Computed values

1. rhombohedral TlBa2SbO6 in R-3: r²SCAN r2SCAN-calculated ε_inf 5.31
2. tetragonal Ti2FeNiSb2 in P-4m2: HSE06 calculated smallest direct gap 1.19 eV
3. monoclinic ZnFeOF3 in Cc: r²SCAN+U average volume per atom 11.3 Å3/atom
4. monoclinic Sr7NbSi2N9 in P21/m: r²SCAN net spin moment 0.00 μB/atom
5. fresnoite-type Cs2V3O8: r²SCAN+U average volume per atom 18.6 Å3/atom [experiment: volume = 18.47 Å³/atom (294 K, diffraction)]
6. orthorhombic Ba5NiZn2 in Fmmm: r²SCAN heat of formation -0.04 eV per atom
7. monoclinic CuFeVO5 in C2/c: r²SCAN+U min(E_non-FM) − EFM -71 meV per magnetic atom
8. cubic Laves phase NdMg2: PBE (remark: 4f moments left out) net spin moment 0.00 μB/atom
9. ScPt5P in P4/mmm: r²SCAN calculated E_gap 0.00 eV
10. rhombohedral chromium sesquioxide in R-3c: r²SCAN average volume per atom 9.6 Å3/atom [experiment: volume = 9.66 Å³/atom (diffraction)]
11. monoclinic Li4CoFe3O8 in C2: r²SCAN+U ρ_calc 3.46 g/cm^3, energy relative to the most stable decomposition products 60 meV per atom
12. orthorhombic AsPO4 in Pnma: an optimally tuned hybrid (PBE-based, with a spin-orbit correction) calculated difference between the minimum direct gap and the fundamental gap with the optimally tuned hybrid functional 0.03 eV
13. tetragonal thallium gallium selenide in I-4m2: HSE06 calculated smallest direct gap 1.68 eV
14. triclinic C3HS5Cl in P1: r²SCAN+D4 E_latt 119.6 kJ/mol
15. orthorhombic manganese(II) aluminate in Imma: r²SCAN+U+rVV10 largest atomic magnetic moment 4.13 μB, saturation magnetization 0.00 T, min(E_non-FM) − EFM -58.1 meV per magnetic atom [experiment: MnAl2O4 (cubic, Fd-3m): ordered moment = 3.91 μB (for Mn, 4.2 K)]
16. tetragonal NiThS in P4/nmm: r²SCAN calculated E_gap 0.00 eV